Calculated properties

Compound; Symmetry; Method; Result; experiment
NbTe2Br6; #2; r2SCAN+rVV10; formation energy from the elements -0.7 eV atom⁻¹; -
MnKO2; #59; r2SCAN+U; formation energy from the elements -1.9 eV atom⁻¹; -
SnFeTe2; #2; PBE; cell volume per atom 32 Å3/atom; -
RhRuMnAs; #129; the learned potential PET-OMATPES, at its own relaxed structure and not DFT's; "equilibrium volume predicted by a machine-learned interatomic potential 13.85 Å3/atom; formation energy from a machine learning potential at its own optimized geometries -0.355 eV atom⁻¹; energy relative to competing phases from a machine-learning potential at its own optimized geometries 81 meV atom⁻¹"; -
Ce2AlGe2; P4/mbm; r²SCAN; cell volume per atom 23 Å3/atom; -
BeNiCo3B3; #11; PBEsol; "theoretical density 7.37 g/cm3; total density of states (TDOS) at E_F 0.09 per eV per atom"; -
K2GeP2; #72; HSEsol; net magnetization 0.0 μB/atom; -
MnCuTeO6; #34; r2SCAN+U; "maximum atomic magnetic moment μ_max 2.66 μB; net magnetization 0.24 T; E(lowest non-FM order) − E(FM) -41 meV per magnetic atom"; -
Cs2Tl2Al3F13; P2/m; r2SCAN+rVV10; "modulus of elasticity in shear 22 GPa; Young's modulus E 55 GPa"; -
KSbTe2; #166; DD-r2SCANH with spin-orbit coupling; energy by which the lowest direct gap exceeds the band gap with the DD-r2SCANH functional 0.37 eV; -
KAlF4 (potassium tetrafluoroaluminate); #88; PBE; cell volume per atom 17 Å3/atom; KAlF4 (P4/mbm): volume = 13.06 Å³/atom (diffraction)
antifluorite sodium polonide; -; PBEsol; "(∂E_g/∂T)_V at T ≈ 300 K (fixed cell) -0.455 meV/K; PBEsol high-frequency dielectric constant 5.8; static dielectric constant (PBEsol) 9.1; average polar phonon energy (PBEsol) 20 meV"; -